First-principles data

Compound & Space group & Case & experiment & Method & Remark & Result \\
\hline
Fr2Rb4IBr5 & C2/m & - & - & DFT-r2SCAN & - & mean distance from Br to its 6 nearest neighbours 3.587 Å; mean distance from I to its 6 nearest neighbours 3.638 Å \\
tetragonal AgCuHgSnTe$_4$ & I$\bar{4}$ & at a pressure of 8 GPa & - & DFT-r2SCAN & - & lattice constant a 6.151 Å; lattice constant c 11.91 Å; density 7.375 g/cm³; mean distance to the nearest neighbour 2.549 Å; shortest distance from Ag to its first shell of neighbours 2.655 Å; longest distance from Ag to its first shell of neighbours 2.655 Å \\
MgCdSSe & Pmc21 & - & - & r²SCAN+D3(BJ) & - & formation energy -1.19 eV/atom \\
rhombohedral Ca$_4$As$_2$BrI & R$\bar{3}$m & +4.5% shear, axes [11$\bar{2}$0] and [1$\bar{1}$00] & - & DFT-PBEsol & - & static dielectric constant 13.6 \\
trigonal RbLiZnTe$_2$ & P3m1 & - & - & optB86b-vdW & - & theoretical band gap 0.70 eV \\
trigonal MgCd$_5$S$_2$Te$_4$ & P3m1 & - & - & DFT-PBEsol & - & formation energy -0.51 eV/atom \\
Lu2ZnTiO6 & R-3 & - & - & DFT-r2SCAN & - & density 8.016 g/cm³; mean distance to the nearest neighbour 2.010 Å; lattice constant a 5.462 Å; lattice constant c 13.45 Å; mean distance from the Lu site to its 3 nearest neighbours 2.158 Å \\
cubic BaAsO$_3$ & Fm$\bar{3}$m & - & - & MACE-MPA-0+D3(BJ) (machine-learned potential) & - & formation energy -2.10 eV/atom \\
trigonal CaMn$_2$As$_2$ & P$\bar{3}$m1 & (0001) biaxial strain, ε = +3% & - & MS2 & not the ground state; doubtful: the run may have ended in a false, metastable or unconverged electronic or spin state & density of states within about 0.2 eV of the Fermi level 1.056 states/eV per atom; spin polarisation near the Fermi level -19.46 %; largest spin moment on one atom 2.095 μB \\
In4SSe3Te2 & R3m & - & - & HSE06+D3(BJ) & - & volume 25.3 Å³/atom \\
orthorhombic CsK$_3$Cl$_4$ & Cmmm & - & - & PET-OMAD-S (machine-learned potential) & - & bulk modulus 16 GPa \\
HfV2Al2In2 & Imm2 & - & - & DFT-PBEsol & - & density of states within about 0.4 eV of the Fermi level 0.596 states/eV per atom; shear modulus (Hill average) 70.58 GPa; Young's modulus (Hill average) 178.7 GPa; highest zone-centre vibration of the computed cell 359.6 cm⁻¹; energy of mixing from HfV2In4 and HfV2Al4 in the I4/mmm structure 29.34 meV/atom; Poisson's ratio (Hill average) 0.266 \\
tetragonal MgZnSn$_2$As$_4$ & I$\bar{4}$ & - & - & DFT-PBEsol & - & bulk modulus 56 GPa \\
tetragonal In$_2$GaAlN$_4$ & P$\bar{4}$2m & (001) biaxial strain, ε = -3% & - & GFN1-xTB (tight binding) & - & energy relative to the unstrained cell 9.412 meV/atom; mean in-plane stress, positive in tension -3.554 GPa \\
Sb2SnSe5 & P1 & - & - & HISS & - & theoretical band gap 2.42 eV \\
tetragonal LiLa$_2$CuO$_2$S$_2$ & P$\bar{4}$m2 & (100) biaxial strain, ε = +0.8% & - & evGW0@r²SCAN & - & theoretical smallest direct gap 3.573 eV \\
Ti3C2N & P-3m1 & - & - & DFT-PBEsol & - & density of states within about 0.2 eV of the Fermi level 0.234 states/eV per atom \\
monoclinic Pd$_2$Cl$_5$F$_3$ & Cm & - & - & PBE0 & - & theoretical band gap 2.02 eV \\
triclinic CaGe$_2$O$_5$ & - & ε$_{biax}$ = +2% in the (100) plane, all other strains zero & - & PET-OMat-S (machine-learned potential) & - & lowest optical phonon at the zone centre (negative if imaginary) 83.49 cm⁻¹ \\
trigonal Ni$_2$Ga$_2$Sn & P$\bar{3}$m1 & (0001) biaxial strain, ε = -1.5% & - & DFT-r2SCAN & without LO-TO splitting & highest zone-center phonon frequency 258 cm-1 \\
BaSrPtCl & P21/m & - & - & MACE-MPA-0 (machine-learned potential) & - & lowest optical phonon at the zone centre (negative if imaginary) 43.07 cm⁻¹ \\
monoclinic Ba$_3$Sr$_3$Se$_2$Te$_4$ & C2 & - & - & DFT-PBEsol & - & hole mass (harmonic mean over directions) 0.377 m_e; shear modulus (Hill average) 20.94 GPa; Young's modulus (Hill average) 52.61 GPa; highest zone-centre vibration of the computed cell 141.8 cm⁻¹; energy of mixing from Sr3SeTe2 and Ba3SeTe2 in the Immm structure 12.40 meV/atom; Poisson's ratio (Hill average) 0.256 \\
rhombohedral LiRhF$_6$ & R$\bar{3}$ & - & - & r²SCAN+D3(BJ)-ATM & - & net magnetic moment 0.25 μB/atom \\
triclinic CuSnF$_6$ & P$\bar{1}$ & ε_[010] = -4.5%, uniaxial & - & PBEsol+D3(BJ) & - & net magnetic moment 0.12 μB/atom \\
rhombohedral La$_2$PtTe & R$\bar{3}$m & - & - & DFT-HSE06 & - & elastic Debye temperature 178.2 K \\
tetragonal NaBaAgSnS$_4$ & I$\bar{4}$ & - & - & PET-OMat-S (machine-learned potential) & - & elastic constant C11 62.13 GPa; elastic constant C12 33.44 GPa; elastic constant C13 25.30 GPa; elastic constant C33 39.06 GPa; elastic constant C44 13.45 GPa \\
Ti6BAs2 & P-62m & - & - & r²SCAN+rVV10 & - & volume 14.7 Å³/atom \\
tetragonal Nb$_3$Au$_2$ & I4/mmm & (001) biaxial strain, ε = -2.4% & unstrained Nb3Au2 (I4/mmm): volume = 17.34 Å³/atom (diffraction) & mBEEF & - & volume 16.8 Å³/atom \\
monoclinic NaSr$_2$LaSe$_4$ & P2/m & (001) biaxial strain, ε = -0.5% & - & DFT-r2SCAN & - & energy relative to the unstrained cell 0.353 meV/atom; mean in-plane stress, positive in tension -0.390 GPa \\
monoclinic RuAsSe & P2$_1$/c & using the FeAsSe cell parameters & - & DFT-PBEsol & - & lowest optical phonon at the zone centre (negative if imaginary) 119.4 cm⁻¹ \\
BaZn3Ga & I4mm & - & - & WC & - & density of states within about 0.2 eV of the Fermi level 0.558 states/eV per atom \\
trigonal TiNb$_2$AlC$_2$ & P3m1 & - & - & DFT-PBEsol & without LO-TO splitting & highest zone-center phonon frequency 662 cm-1 \\